DFT results

When ZrTiS2Se2 [P3m1] (-1.5% biaxial strain in the (0001) plane) is calculated with PBE+D3(BJ)-ATM, the volume is 21.0 Å³ per atom. When ordered Sn₀.₂₅Si₀.₇₅O₂ [P3] ((0001) biaxial strain, ε = -3%) is calculated with PET-OMAD-S (machine-learned potential), the volume is 16.7 Å³ per atom. When BeZn3S4 [P3m1] (-2% biaxial strain in the (11-20) plane) is calculated with DFT (PBEsol), the theoretical band gap is 2.66 eV. In the lab, SiC (phase not stated) at ambient pressure shows an electron mass of 0.6 m_e. When 14H-carborundum (at a pressure of 2.5 GPa) is calculated with DFT (PBEsol) (remark: doubtful: the k-points may have missed a band edge, or a crossing of bands), the mean electron effective mass is 0.47 electron masses. Experiment gives BaAl4 (BaAl4 type, I4/mmm) at ambient pressure a = 4.57, c = 11.25 Å. Experiment gives BaAl4 (I4/mmm) at ambient pressure a density of 3.54 g/cm³ (X-ray density). When BaAl4 [I4/mmm] (at 6 GPa) is calculated with DFT (PBEsol), the lattice constant a is 4.367 Å, the lattice constant c is 11.03 Å, the density is 3.874 g/cm³, the mean distance to the nearest neighbour is 2.752 Å, the shortest distance from Al to its first shell of neighbours is 2.577 Å and the longest distance from Al to its first shell of neighbours is 2.631 Å. We ran MACE-MPA-0 (machine-learned potential) on ZrV2N3 [I4/mmm] (remark: doubtful: the cell is unstable against strain in DFT) and found that its shear modulus (Hill average) is 55.45 GPa, its Young's modulus (Hill average) is 153.0 GPa, its elastic constant C11 is 389.5 GPa, its elastic constant C12 is 203.6 GPa, its elastic constant C13 is 117.3 GPa and its elastic constant C33 is 298.9 GPa. We ran PET-OMat-S (machine-learned potential) on HfW₂CN₂ [P3m1] (at a pressure of 3 GPa) and found that its volume is 10.8 Å³ per atom. We ran WC on InFeNP [Pmm2] (+3% biaxial strain in the (001) plane, other dimensions held) and found that its density of states within about 0.2 eV of the Fermi level is 0.608 states/eV per atom and its mean Fermi velocity is 3.379 10⁵ m/s. When SrAl₂HfO₆ [I4̄2m] is calculated with MACE-MPA-0 (machine-learned potential), the lowest optical phonon at the zone centre (negative if imaginary) is -222.3 cm⁻¹. When KScSTe [R3m] (-1.5% uniaxial strain along [11-20]) is calculated with DFT (PBE), the volume is 27.6 Å³ per atom. We ran DFT (PBE) on Mo₆PtAl [Pm3̄] and found that its density of states within about 0.2 eV of the Fermi level is 0.517 states/eV per atom. When ordered Hf₀.₂₅Zr₀.₂₅Ti₀.₅O₂ [Pm] (+1.5% uniaxial deformation along [010]) is calculated with HSE06+D3(BJ), the theoretical smallest direct gap is 4.552 eV. We ran DFT (PBEsol) on HfFeH2 [Cmmm] (remark: doubtful) and found that its volume is 8.3 Å³ per atom. When PbSi₃C₂Ge₂ [Pm] is calculated with SevenNet-l3i5 (machine-learned potential) (remark: doubtful: it relaxed to a cell whose proportions differ from the given one's by over 8%), the formation energy is 0.35 eV per atom. In the lab, Ta2O5 (Pmmm) shows a volume of 12.73 Å³/atom (diffraction). We ran DFT (PBE) on Ta2O5 [I4/mmm] and found that its volume is 19.2 Å³ per atom. We ran PET-OMat-S (machine-learned potential) on Li3LaBi2 [P-3m1] (-2% biaxial strain in the (0001) plane) and found that its lowest optical phonon at the zone centre (negative if imaginary) is 62.94 cm⁻¹. We ran DFT (PBE) on ordered LaAl₀.₅Ga₀.₅O₃ [R3̄] and found that its lattice constant a is 5.505 Å, its lattice constant c is 13.33 Å, its density is 6.700 g/cm³, its mean distance to the nearest neighbour is 2.035 Å, its shortest distance from Ga to its first shell of neighbours is 2.004 Å and its longest distance from Ga to its first shell of neighbours is 2.004 Å. We ran non-SCC DFTB (tight binding) on low cristobalite (silicon(IV) oxide) (+3.6% equibiaxial strain in (001), other strain components zero) and found that its energy relative to the unstrained cell is 7.907 meV/atom and its mean in-plane stress, positive in tension is 2.479 GPa. When CSi₃O₈ [C2/m] is calculated with DFT (PBEsol), the volume is 7.7 Å³ per atom. We ran DFT (PBEsol) on a sheet of HSnPO₃ (in-plane uniaxial ε = +0.75%, ⊥ shortest lattice translation) and found that its ionization potential is 6.07 eV. When Sr₂HfPbO₆ [P4/mmm] is calculated with DFT (PBEsol) (remark: doubtful), the hole mass (harmonic mean over directions) is 0.589 m_e. When a sheet of SnNBr is calculated with DFT (LDA), the mean in-plane Young's modulus of the sheet is 118.9 N/m. We ran PET-OMAD-S (machine-learned potential) on a sheet of ordered W₀.₅Mo₀.₅S₂ (in-plane uniaxial ε = -0.75%, ⊥ shortest lattice translation) and found that its energy relative to the unstrained cell is 0.608 meV/atom and its uniaxial stress, positive in tension is -0.906 N/m. When InAlSb2 [P3m1] (-0.75% uniaxial strain along [11-20]) is calculated with PET-MAD-S 1.6 (machine-learned potential), the energy relative to the unstrained cell is 0.371 meV/atom and the uniaxial stress, positive in tension is -0.487 GPa.